Computed values

| Compound | Space group | Theory | Result | observed |
|---|---|---|---|---|
| Mn$_3$ZnC | #221 | DFT (r2SCAN) | bulk modulus B 120 GPa | - |
| CsBa2Cr2F11 | I4/mmm | DFT (r2SCAN) | average volume per atom 17 A^3/atom | volume 17.24 Å³/atom (293 K, diffraction) |
| Pt$_5$CuGa$_2$ | #139 | DFT (r2SCAN) | average volume per atom 15 A^3/atom | - |
| BaSrCuO3 | Imm2 | DFT (r2SCAN) | average volume per atom 16 A^3/atom | - |